Simulation summary

We ran r2SCAN meta-GGA on orthorhombic Mg₅Ga₂ in Ibam, orthorhombic and found that its average interband ε2 from 800 to 2500 nm is 36.7, its volume-normalized absorption cross-section of a small spherical particle in water, averaged over λ = 700–1350 nm is 2.5 μm² per μm³ and its volume-normalized absorption cross-section of a small spherical particle in water, averaged over λ = 400–700 nm is 7.3 μm² per μm³.
We ran r²SCAN, from the optical spectrum on orthorhombic TiNb₂C in Cmmm, orthorhombic and found that its intraband plasma frequency is 3.71 eV.
We ran HSE06 hybrid DFT on rhombohedral Cs₂RbAg₃P₂ in R3̄m, rhombohedral and found that its calculated min. direct gap is 2.22 eV.
When scheelite CaWO₄ (temperature: 300) is calculated with HSE06 hybrid DFT, the κph at 300 K along the most thermally conductive direction, from the BTE at the HSE06 level is 2.41 W/mK, the HSE06-BTE average κ_lat at 300 K with no isotope scattering is 2.38 W/mK, the four-phonon scattering rate normalized to the total rate for heat-carrying phonons at 300 K (BTE at the HSE06 level) is 5.9 %, the phonon mean free path at 50% cumulative lattice thermal conductivity at 300 K (BTE, HSE06) is 7.5 nm, the 300 K lattice thermal conductivity (LTC) along a from the Peierls–Boltzmann equation using HSE06 is 2.41 W/mK and the κph,b (300 K, HSE06 BTE) is 2.41 W/mK. In the lab, it shows a thermal conductivity of 4.6 W/(m K) (single crystal).
When tetragonal AgCu₂SbSe₄ in I4̄, tetragonal is calculated with r2SCAN meta-GGA, the compression modulus is 60 GPa.
We ran HSE06 hybrid DFT on rhombohedral Ge₂TeSe in R3m, rhombohedral and found that its calculated band gap Eg is 0.76 eV.
We ran Boltzmann equation in the hybrid HSE06 on monoclinic Bi₄ZnO₉ in P2/c, monoclinic and found that its coherence (tunnelling) conductivity normalised to total κL at 300 K (HSE06 + BTE) is 27.80 %, its lattice thermal conductivity anisotropy κ_max/κ_min at 300 K (HSE06) is 1.38, its HSE06 lattice thermal conductivity along the least conductive direction at 300 K is 1.29 W/mK, its mode-averaged phonon linewidth normalized by frequency at 300 K with the HSE06 hybrid functional is 3.5 % and its direction-averaged lattice thermal conductivity κ_lat at 300 K from the HSE06 phonon BTE is 1.53 W/mK.
We ran HSE06 hybrid DFT on CuAlGeTe4 in I-4 and found that its calculated min. direct gap is 1.46 eV, its volumetric mass density is 5.37 g/cc and its signed distance to the hull of all other phases (positive above) is 6 meV/atom.
When B3 MgSe is calculated with a calculation of effective masses (r²SCAN on HSE06's structure, without spin-orbit coupling), the vertical energy spacing from the valence band edge to the next band below is 0.00 eV.
We ran r²SCAN+rVV10, with independent particles on rhombohedral GaSb₂Te₄ in R3̄m, rhombohedral and found that its imaginary refractive index k of the film at 193 nm is 1.50 and its Re(ñ) of the film at 193 nm is 1.25.
We ran HSE06 with spin-orbit coupling on cubic K₃VO₄ in P2₁3, cubic and found that its calculated band gap Eg is 5.74 eV.
We ran r2SCAN meta-GGA on rhombohedral Lu₃ScO₆ in R3̄, rhombohedral and found that its r2SCAN-calculated ε_inf is 3.94.
When trigonal Pb₂Sb₂Te₄S in P3̄m1, trigonal is calculated with strained cells' levels (r²SCAN, without spin-orbit coupling), the conduction-band deformation potential is 3.6 eV.
When hexagonal Al₅C₃N in P6₃/mmc, hexagonal is calculated with HSE06 hybrid DFT, the 300 K lattice thermal conductivity (LTC) along a from the Peierls–Boltzmann equation using HSE06 is 17.89 W/mK, the κph,b (300 K, HSE06 BTE) is 17.89 W/mK, the lattice thermal conductivity along the c axis at 300 K (BTE, HSE06) is 16.28 W/mK, the phonon mean free path at 50% cumulative lattice thermal conductivity at 300 K (BTE, HSE06) is 32.8 nm, the HSE06-BTE average κ_lat at 300 K with no isotope scattering is 17.41 W/mK and the four-phonon scattering rate normalized to the total rate for heat-carrying phonons at 300 K (BTE at the HSE06 level) is 4.4 %.
When monoclinic Ba₂Hf₃O₈ in C2/m, monoclinic is calculated with PBE0 (remark: without LO-TO splitting), the maximum zone-center phonon frequency (no LO-TO splitting) is 669 1/cm.
We ran r2SCAN meta-GGA on cubic TiNi₂ in Fd3̄m, cubic and found that its formation enthalpy is -0.34 eV/atom.
We ran perturbation theory (r²SCAN) on orthorhombic ZnGeAsP in I2₁2₁2₁, orthorhombic and found that its AMSET input high-frequency relative permittivity is 11.7.
When a (100)-oriented monoclinic Zr₂NiP surface in P2₁/m, monoclinic (spin-restricted) is calculated with r2SCAN meta-GGA, the surface energy per unit area is 2.02 J/m².
We ran r²SCAN+rVV10 on monoclinic NaGeTaO₅ in C2/c, monoclinic and found that its mean atomic volume is 12.7 Å^3/atom. Experimentally, it has a volume of 12.84 Å³/atom (diffraction).
We ran r²SCAN+rVV10 on La3HgO in Imma and found that its compression modulus is 72 GPa.
We ran r²SCAN+rVV10 on hexagonal CaTa₄O₁₁ in P6₃22, hexagonal and found that its compression modulus is 189 GPa.
When Ca2Pd3O8 in C2/m is calculated with HSE06 hybrid DFT, the calculated band gap Eg is 2.85 eV.
When tetragonal Ca₂PbSnTe₄ in I4̄m2, tetragonal is calculated with r²SCAN+rVV10, the formation enthalpy is -1.14 eV/atom.
We ran r2SCAN meta-GGA on rhombohedral ScAl(BO₃)₂ in R3̄, rhombohedral and found that its calculated Kane energy at the minimum direct band gap is 0.03 eV.
When MgSeO4 in Cmcm is calculated with r²SCAN+rVV10, the calculated band gap Eg is 4.00 eV.
When orthorhombic Sc₂BiTe in Pbcm, orthorhombic is calculated with r2SCAN meta-GGA, the twice the first moment of the Eliashberg function α²F(ω) in r2SCAN is 83 meV² and the ω_log (r2SCAN) is 17.6 meV.
We ran r²SCAN, intrinsic part, bands filled at 300 K on tetragonal Ta₅Se₄ in I4/m, tetragonal and found that its SHC for spin along the spin-current direction (r2SCAN) is 86 ħ/e S/cm and its intrinsic spin Hall conductivity calculated with r²SCAN is -252 ħ/e S/cm.
We ran r2SCAN meta-GGA on cubic Mg₂PdIn in F4̄3m, cubic and found that its net magnetization is 0.00 μB/atom.
We ran r2SCAN meta-GGA on trigonal Mo₂C in P3̄1m, trigonal and found that its formation enthalpy is -0.12 eV/atom. As measured, Mo2C (hexagonal, P63/mmc) has a formation enthalpy of -11 kcal/mol.
When tetragonal Dy₃MgMn₄Si₄ in P4mm, tetragonal is calculated with r2SCAN meta-GGA, the lowest zone-centre optical mode frequency is 56 1/cm and the highest Γ-point phonon frequency without LO–TO splitting is 326 1/cm.
We ran r2SCAN meta-GGA on a (031)-oriented orthorhombic Nb₆Si₅ surface in Ibam, orthorhombic and found that its surface energy per unit area is 2.16 J/m².
When a (0001)-oriented hexagonal Sr₄Nb₂O₉ surface in P6₃/m, hexagonal is calculated with r2SCAN meta-GGA, the surface energy per unit area is 0.82 J/m².